Calculated properties

crystal & symmetry & system & measured & theory & remark & highest zone-center phonon [cm⁻¹] \\
\hline
C9H5F3MoO3 & P1 & at 8 GPa & C9H5F3MoO3 (P1) at ambient pressure: highest zone-centre phonon = 3126 cm⁻¹ (ATR infrared spectroscopy) & HSE06+D3(BJ) & without LO-TO splitting & 3385 \\